First-principles data

Crystal & Symmetry & Case & Theory & Result & experimental value \\
\hline
MgNb$_{2}$O$_{6}$ & P4$_{2}$/mnm & - & HSE06 hybrid DFT & calculated least direct gap 3.62 eV & MgNb2O6 (Pbcn): optical gap 4.2 eV (single crystal, 15 K, optical absorption edge) \\
Er5GaS4 & I4/m & - & r²SCAN+rVV10 & energy of formation -2.01 eV per atom & - \\
Hf$_{24}$Mo$_{8}$C$_{32}$N & P1 & spin-unpolarized & r2SCAN meta-GGA & density 11.69 g/cm³; cohesive energy 7.64 eV/atom; states at Fermi level 0.207 per eV per atom & - \\
A15 Mo$_{3}$Ga & - & (211) surface & r2SCAN meta-GGA & surface energy 2.89 J/m² & - \\
Tc2Al & I4/mmm & - & r2SCAN meta-GGA & density 8.87 g/cm³; energy above competing phases -112 meV/atom; cohesive energy 5.83 eV/atom; states at Fermi level 0.57 per eV per atom & density 8.895 g/cm³ (X-ray) \\
LiHf$_{24}$Si$_{15}$ & Imm2 & - & r2SCAN meta-GGA & volume 18.0 Å³ per atom & - \\
MnVO$_{3}$-II & - & - & r²SCAN+U & bulk modulus 198 GPa & - \\
tetragonal spinel CuCr$_{2}$O$_{4}$ & - & neutral point defect Vac$_{Cr}$, Cr-rich & r2SCAN meta-GGA & defect formation energy 6.18 eV & - \\
Hf$_{6}$In$_{2}$N & P$\bar{3}$m1 & (10$\bar{1}$0) surface & r2SCAN meta-GGA & adsorption energy of whole H2 in r2SCAN -0.33 eV & - \\
VTcOF$_{5}$·4H$_{2}$O & P2$_{1}$ & - & r²SCAN+U+rVV10 & density 3.15 g/cm³; energy above competing phases 22 meV/atom & - \\
MgAl$_{2}$Se$_{4}$ & R$\bar{3}$m & - & HSE06 hybrid DFT & calculated least direct gap 2.09 eV; calculated band gap with spin-orbit coupling 1.94 eV & - \\
Sr2Ti3O8 & C2/m & - & HSE06 hybrid DFT & energy of formation -3.23 eV per atom & - \\
RuIn3Al8Sb12 & P1 & (1-11) surface & r²SCAN+rVV10 & surface energy 0.72 J/m² & - \\
LiSr2Rh & R3m & (0001) surface & RPA, on RPBE's structures & adsorption energy of CO in the RPA -1.22 eV & - \\
LiBeBO$_{3}$ & P$\bar{1}$ & - & DD-RSH-CAM & calculated excess of the least direct gap over the band gap by DD-RSH-CAM 0.16 eV & - \\
Ag$_{8}$Sn$_{3}$RuTe$_{4}$S$_{8}$ & Fmm2 & (011) surface & r²SCAN+rVV10 & surface energy 0.37 J/m² & - \\
YNiZn & P$\bar{6}$2m & - & r2SCAN meta-GGA & net moment 0.00 μB per atom & - \\
Hf7VO16 & Fm-3m & - & r2SCAN meta-GGA & energy of formation -3.51 eV per atom & - \\
Mo$_{32}$TeS$_{63}$ & P3m1 & - & r²SCAN+rVV10 & energy of formation -0.98 eV per atom & - \\
Pd$_{5}$S$_{8}$ & F$\bar{4}$3m & (100) surface & r2SCAN meta-GGA & work function 5.49 eV & - \\
Ba$_{7}$SrTi$_{8}$O$_{24}$ & I4mm & (211) surface & r2SCAN meta-GGA & surface energy 1.09 J/m² & - \\
TiS$_{2}$ & P$\bar{3}$m1 & - & r2SCAN meta-GGA & energy of formation -1.50 eV per atom & formation enthalpy -407 kJ/mol (powder, thermochemical tables of Kubaschewski et al.) \\
V$_{4}$AlC$_{3}$ MAX phase & - & dilute S dopant & r2SCAN meta-GGA & heat of solution of S on C's site 1.08 eV; heat of solution of S on C's site at saturation 3.31 eV; change of volume by one atom of S on C's site 10.5 Å³ & - \\
BaSrHfSnO$_{6}$ & F$\bar{4}$3m & - & r²SCAN+rVV10 & net moment 0.00 μB per atom & - \\
La7Ta3W4O30 & R3 & - & HSE06 hybrid DFT & net moment 0.00 μB per atom & - \\
PaSbO$_{5}$ & Cmce & - & r2SCAN meta-GGA & bulk modulus 126 GPa & - \\
ζ-Mn2N & Pbcn & neutral N vacancy & r2SCAN meta-GGA & change of the net moment by a vacancy 0.21 μB & - \\
CaTi2O5 & Pmmn & (001) surface & r2SCAN meta-GGA & surface energy 0.84 J/m² & - \\
inverse perovskite Tm$_{3}$InN & - & - & r2SCAN meta-GGA & energy of the cheapest swap of two unlike atoms 5.59 eV & - \\
Tb$_{3}$InS & Pnma & - & r²SCAN+rVV10 & density 7.97 g/cm³; energy above competing phases 8 meV/atom; states at Fermi level 0.45 per eV per atom & - \\
La4AuTe3 & Cmmm & - & r²SCAN+rVV10 & density 7.15 g/cm³; energy above competing phases 23 meV/atom; cohesive energy 5.11 eV/atom; states at Fermi level 0.71 per eV per atom & - \\
CuNiMnO$_{4}$ & Imma & (101) surface & r²SCAN+U & surface energy 1.23 J/m² & - \\